{"compound": "MgZn3O4", "space_group": "I4/mmm", "system": "neutral O vacancy (next to 2 Mg and 4 Zn), 40-atom cell", "method": "r2SCAN0", "calculated largest eigenvalue gap in the neighborhood of the Fermi level [eV]": 3.371, "calculated E_gap (HOMO-LUMO) [eV]": 3.371, "measured": "Mg0.25Zn0.75O (alloy, wurtzite, P63mc): band gap = 3.8 eV (film, 300 K, optical absorption)"}